DFT results

Q: What does DFT-PBE give for Ir3W in Pm-3m, cubic?
A: The atomic volume is 14.7 Å³ per atom.
As measured, Ir3W (P63/mmc) has a volume of 14.35 Å³/atom (diffraction).

Task: estimate the GLLB-SC result for Li2NbO6Ta in R3, rhombohedral (uniaxial strain ∥ [0001]: -3%, transverse dimensions constant) (remark: doubtful).
Answer: conduction-band effective mass 1.91 m_e

Task: estimate the MACE-MPA-0 (machine-learned potential) result for stannite Cu2MnSnSe4 in I-42m.
Answer: atomic volume 24.3 Å³ per atom

Q: What does PBE+D3(BJ) give for Cd2HgS2Se in P3m1 (-0.8% biaxial strain in the (0001) plane)?
A: The E_strain is 0.833 meV per atom and the mean biaxial stress (tension positive) is -0.630 GPa.

Q: What does PBE+U give for Mn5FeO8 in Cm?
A: The atomic volume is 11.6 Å³ per atom.

Task: estimate the DFT-PBE result for Be4SSe3 in P-43m, cubic (biaxial ε∥ = -2%, (111) plane).
Answer: E_strain 8.393 meV per atom and mean biaxial stress (tension positive) -4.139 GPa

Q: What does DFT-PBE give for AlIn2Sb3 in P3m1, trigonal?
A: The lowest optical phonon frequency at Γ (imaginary shown as negative) is 23.40 cm⁻¹.

Task: estimate the MACE-MPA-0 (machine-learned potential) result for FeMnMo2 in P4/mmm, tetragonal.
Answer: bulk elastic modulus 193 GPa

Task: estimate the DFT (LDA) result for δ-MoN in P63mc (+1.5% biaxial strain in the (0001) plane).
Answer: average DOS within approximately ±0.4 eV of the Fermi level 0.384 states/eV per atom, E_strain 8.750 meV per atom and mean biaxial stress (tension positive) 9.337 GPa

Q: What does SevenNet-0 (machine-learned potential) give for HgS6Zn5 in P3m1, trigonal?
A: The Hill shear modulus is 26.35 GPa, the Young's modulus (Voigt–Reuss–Hill average) is 69.74 GPa, the c11 is 106.5 GPa, the c12 is 47.66 GPa, the c13 is 41.13 GPa and the c33 is 118.5 GPa.

Task: estimate the DFT-PBEsol result for AlInN2 in Cm.
Answer: calculated E_gap 1.20 eV
Experiment gives Al0.5In0.5N (alloy, wurtzite, P63mc) an optical gap of 2.56 eV (film, sputtered on sapphire, degenerate n-type 10^20-10^21 cm-3, Burstein-Moss shifted).

Task: estimate the PET-OMAD-S (machine-learned potential) result for Hf3Al3C5 in P63/mmc (+1% biaxial strain in the (0001) plane).
Answer: E_strain 3.421 meV per atom and mean biaxial stress (tension positive) 4.603 GPa

Task: estimate the DFT-PBE result for LaScO3 in P3m1 (at 8 GPa).
Answer: atomic volume 13.3 Å³ per atom
In the lab, LaScO3 (Pnma) at ambient pressure shows a volume of 13.31 Å³/atom (diffraction).

Task: estimate the DFT-PBEsol result for GeN4Si2 in P21/m, monoclinic (biaxial ε∥ = +1.2%, (100) plane).
Answer: atomic volume 11.2 Å³ per atom

Task: estimate the DFT-PBEsol result for NiSnO3 (nickel stannate) in R3c, rhombohedral.
Answer: heat of formation -1.32 eV per atom

Q: What does DFT-PBE give for a sheet of Sb2SeTe2 (remark: doubtful)?
A: The E_vac − E_VBM is 5.05 eV.

Task: estimate the DFT-PBEsol result for β-silicon nitride (biaxial ε∥ = +1%, (0001) plane).
Answer: mh* (harmonic average over directions) 1.066 m_e, E_strain 3.452 meV per atom and mean biaxial stress (tension positive) 5.411 GPa

Q: What does DFT-PBEsol give for Mg2O3Zn in I4/mmm, tetragonal?
A: The lowest optical phonon frequency at Γ (imaginary shown as negative) is 159.9 cm⁻¹, the mean clamped-ion dielectric constant is 3.840, the directionally averaged long-wavelength refractive index is 1.960 and the ne − no is -0.027.

Q: What does DFT-PBE give for Fe3Ni3Pt in R3m, rhombohedral?
A: The atomic volume is 12.2 Å³ per atom.

Task: estimate the PW91 result for β-PtZr.
Answer: atomic volume 18.9 Å³ per atom
Measurements on it find a volume of 18.13 Å³/atom (diffraction).

Task: estimate the DFT-PBE result for CsCl-type GaRu (fixed RuAl cell).
Answer: average DOS within approximately ±0.2 eV of the Fermi level 0.907 states/eV per atom, ⟨vF⟩ 4.734 10⁵ m/s, directionally averaged bare plasma frequency 7.449 eV and orientation-averaged ρλ product 5.749 10⁻¹⁶ Ω m²

Q: What does PET-OMat-S (machine-learned potential) give for BiCdGeN in P3m1, trigonal?
A: The atomic volume is 24.3 Å³ per atom.

Task: estimate the DFT-PBE result for a sheet of Si2AsP.
Answer: unit-cell edge length a 3.613 angstrom, unit cell dimension b 21.01 angstrom, mean nearest-neighbour (NN) spacing 2.317 angstrom, height difference Δz between the highest and lowest atoms 4.771 angstrom, minimum first-shell distance around P 2.274 angstrom and largest P–ligand distance in the first coordination shell 2.310 angstrom

Task: estimate the DFT-PBEsol result for BaO6Ru2Sr in Amm2, orthorhombic ([100] axis strained uniaxially by +0.8%).
Answer: largest Sr–ligand distance in the first coordination shell 2.604 angstrom and mean lateral strain ε_lat -0.263 %